First-principles data

Task: estimate the r²SCAN result for β-Nb$_2$N (P$\bar{3}$1m).
Answer: average volume per atom 13.5 Å^3/atom

Q: What does r²SCAN give for TiTaMnNi (F$\bar{4}$3m) (-0.5% biaxial strain in the (001) plane)?
A: The minimum optical phonon frequency ω$_{min}$ at the Γ point (imaginary modes negative) is 174.8 cm⁻¹.

Task: estimate the optB88-vdW result for Mg$_2$MoWSe$_8$ (C2) (remark: doubtful: it includes the strain energy of another functional's geometry).
Answer: heat of formation -0.50 eV per atom

Q: What does PET-MAD-S 1.6 (machine-learned potential) give for RaCd$_2$Sb$_2$ (P$\bar{3}$m1) (at 4 GPa)?
A: The average volume per atom is 31.5 Å^3/atom.

Q: What does HISS give for Sn$_3$Si$_4$C$_3$ (R3m) (+2% biaxial strain in the (0001) plane)?
A: The computed bandgap is 0.00 eV.

Q: What does GGA-PBEsol give for LaMoN3 (Pmc21) (remark: doubtful: it relaxed to a cell whose proportions differ from the given one's by over 8%)?
A: The average volume per atom is 12.8 Å^3/atom.

Q: What does r²SCAN+SOC give for TiGaSi (Cmcm)?
A: The N(E) within ~0.2 eV of E$_F$ is 0.483 states/eV per atom.

Task: estimate the MACE-MPA-0 (machine-learned potential) result for Sn$_2$MnTe$_4$ (C2/m).
Answer: bulk modulus 30 GPa

Task: estimate the r²SCAN result for A15 V$_3$Si (Pm$\bar{3}$n) (-1% uniaxial strain along [110]).
Answer: average volume per atom 12.8 Å^3/atom
When unstrained V3Si (Pm-3n) is measured, the volume is 13.30 Å³/atom (diffraction).

Q: What does r²SCAN give for MgPt2Sn (I4/mmm)?
A: The N(E) within ~0.2 eV of E$_F$ is 0.348 states/eV per atom and the average Fermi velocity is 9.920 10⁵ m/s.

Q: What does r²SCAN give for Cs$_2$ZnI$_3$Cl (Immm)?
A: The reciprocal of the direction-averaged inverse hole effective mass is 4.131 m₀.

Task: estimate the GGA-PBEsol result for TiNbSnC (P6$_3$mc).
Answer: ρ(300 K) 23.2 uOhm cm

Task: estimate the vdW-DF3-opt2 result for ScZrW$_4$ (F$\bar{4}$3m) (-2.25% biaxial strain in the (111) plane, other dimensions held).
Answer: N(E) within ~0.2 eV of E$_F$ 0.640 states/eV per atom, ΔE vs. the undeformed cell 28.90 meV atom⁻¹ and half-trace of the in-plane stress tensor (compression negative) -11.82 GPa

Q: What does evGW0@r²SCAN give for GaAl$_4$Sb$_5$ (I$\bar{4}$)?
A: The computed smallest valence-to-conduction band gap at the same k-point is 2.198 eV.
Measurements on Al0.8Ga0.2Sb (alloy, F-43m) find a band gap of 1.49 eV (300 K, cast ingot, p-type 8.6e17 to 2.8e18 cm-3, optical).

Q: What does GW (G₀W₀@r²SCAN) give for AlSiCN (P3m1)?
A: The computed bandgap is 4.73 eV.

Task: estimate the GGA-PBEsol result for ZrZnGe$_2$ (P4/nmm) (remark: without LO-TO splitting).
Answer: highest-frequency Γ mode without LO–TO splitting 239 cm⁻¹

Q: What does r²SCAN give for CsRbThPbS4 (P2/m)?
A: The average distance between Rb and its 6 nearest neighbours is 3.363 Å and the average distance between Cs and its 6 nearest neighbours is 3.534 Å.

Task: estimate the GGA-PBEsol result for Cs5AuI4 (I4/mmm).
Answer: Debye temperature from elastic constants 90.36 K

Q: What does r²SCAN give for Ti$_3$Pd (Pm$\bar{3}$n)?
A: The N(E) within ~0.2 eV of E$_F$ is 1.273 states/eV per atom, the Voigt–Reuss–Hill shear modulus is 43.71 GPa, the polycrystalline Young's modulus (Hill) is 119.3 GPa, the C$_{11}$ is 222.3 GPa, the C$_{12}$ is 109.0 GPa and the C$_{44}$ is 36.73 GPa.

Task: estimate the mTASK result for Ti$_2$As$_3$S (P4mm) (remark: doubtful).
Answer: N(E) within ~0.2 eV of E$_F$ 0.246 states/eV per atom

Q: What does PET-OMAD-S (machine-learned potential) give for PbHg$_2$ZnS$_4$ (I$\bar{4}$2m)?
A: The average volume per atom is 25.4 Å^3/atom.

Task: estimate the DFT-LDA result for NbIr7 (Fm-3m).
Answer: N(E) within ~0.2 eV of E$_F$ 0.810 states/eV per atom

Q: What does GGA-PBEsol give for Sr$_2$CaSnSe$_4$ (P2/m)?
A: The v$_t$ (polycrystal) is 2.446 km/s and the Debye temperature from elastic constants is 266.3 K.

Q: What does HSE give for Al$_3$BN$_2$P$_2$ (P$\bar{4}$m2) (+0.8% biaxial strain in the (001) plane)?
A: The ε$_⊥$ (normal to the (001) plane) is -0.853 %.